VAl in #187 (+1.5% biaxial strain in the (0001) plane) was studied in revPBE, where its electronic DOS in a window of about ±0.2 eV centered on the Fermi energy equals 0.736 states/eV per atom, its mean magnitude of the group velocity on the Fermi surface equals 3.438 10⁵ m/s, its total energy per atom referenced to zero strain equals 6.511 meV atom⁻¹ and its mean biaxial stress (tension positive) equals 4.358 GPa. Within PBEsol, Cs2ZnSeSO6 in #166 (-0.5% biaxial strain in the (0001) plane) is found to have a V/N of 16.7 Å³ per atom. Li2ZrF6 in P-31m (+0.5% biaxial strain in the (0001) plane) was studied in CHGNet 0.3.0 (machine-learned potential), where its total energy per atom referenced to zero strain equals 0.159 meV atom⁻¹ and its mean biaxial stress (tension positive) equals 0.399 GPa. MnCoPdPt in Pmm2 (on the lattice of MnCoPdNi) was studied in LDA, where its electronic DOS in a window of about ±0.2 eV centered on the Fermi energy equals 1.417 states/eV per atom, its mean magnitude of the group velocity on the Fermi surface equals 2.084 10⁵ m/s, its degree of spin polarisation around E_F equals -0.30 % and its largest local spin magnetic moment μ_spin equals 3.025 Bohr magnetons. Within Vashishta (force field), 14H-SiC (+3% biaxial strain in the (10-10) plane) is found to have a V/N of 10.7 Å³ per atom. As measured, unstrained SiC (P3m1) has a volume of 10.35 Å³/atom (diffraction). Ba3BPO3 in #194 (-1% biaxial strain in the (0001) plane) was studied in r2SCAN, where its ε(0) equals 14.5. Y2Sc3InAs6 in Cm was studied in PBE, where its average distance from the As site to its 6 nearest neighbors equals 2.832 Å. Ta5VC3N3 in Imm2 was studied in PET-OMat-S (machine-learned potential), where its softest optical mode frequency at q = 0 (negative if unstable) equals 117.1 1/cm. Hf2ZrTi2N5 in #8 was studied in rev-vdW-DF2 (remark: doubtful: it includes the strain energy of another functional's geometry), where its formation energy per atom equals -1.91 eV atom⁻¹. Within RPBE, AgCu5Sb2 in #38 is found to have an electronic DOS in a window of about ±0.2 eV centered on the Fermi energy of 0.251 states/eV per atom. SnSiC2 in #186 was studied in LDA, where its hole effective mass (harmonic mean over directions) equals 0.521 mₑ. Pb3HfSn2O9 in #65 (on the lattice of Pb3HfTi2O9) was studied in PBE (remark: doubtful), where its hole effective mass (harmonic mean over directions) equals 0.526 mₑ. MgSiO3 in #44 (started as Cm) was studied in PBE (remark: doubtful: it includes the strain energy of another functional's geometry), where its formation energy per atom equals -2.54 eV atom⁻¹. In experiments on MgSiO3 (enstatite, Pbca), the formation enthalpy is -1546.8 kJ/mol (298 K). FeCoB2 in #38 was studied in PBE, where its total magnetic moment per atom equals 0.21 Bohr magnetons per atom. Ga2TeSe in P3m1 (at 4 GPa) was studied in MACE-MPA-0+D3(BJ) (machine-learned potential), where its V/N equals 24.5 Å³ per atom. Ta2As3P in #8 (+1% uniaxial strain along [001]) was studied in PET-OMat-S (machine-learned potential) (remark: without LO-TO splitting), where its highest optical phonon frequency at Γ equals 319 1/cm. HfPdAl in #216 was studied in optB88-vdW, where its formation energy per atom equals -0.54 eV atom⁻¹. Ge2C in #156 (at 6 GPa) was studied in SCAN, where its electronic DOS in a window of about ±0.4 eV centered on the Fermi energy equals 0.138 states/eV per atom. Within MACE-MPA-0 (machine-learned potential), CdSnMgO3 in #25 is found to have a softest optical mode frequency at q = 0 (negative if unstable) of 24.35 1/cm. Within PBE, Ga3Al2As5 in #160 is found to have a softest optical mode frequency at q = 0 (negative if unstable) of 43.34 1/cm. Within optB88-vdW, GaSc3O6 in #146 is found to have a computed energy band gap of 4.24 eV. Within PBE, MgGa2As2 in #166 is found to have a V/N of 22.0 Å³ per atom. Within AM05, α-Ga2O3 in #167 (+2% uniaxial strain along [0001]) is found to have an electron effective mass m* of 0.23 mₑ. When Ga2O3 (alpha (corundum, rhombohedral), R-3c) is measured, the electron mass is 0.316 m_e (film, along c, infrared ellipsometry). Within PBE, MoSb in #187 is found to have a density of 9.038 g/cm^3, a mean nearest-neighbour distance of 2.742 Å, an a-axis length of 3.579 Å, a lattice parameter c of 3.606 Å and an average distance from the Sb site to its 6 nearest neighbors of 2.742 Å.